DFT results

Task: estimate the r²SCAN+U, Reuss's bound at 300 K result for perovskite KNiF3 [Pm-3m].
Answer: K_R (300 K, r2SCAN+U) 82.5 GPa
In experiments on it, the bulk modulus is 85.1 GPa (adiabatic).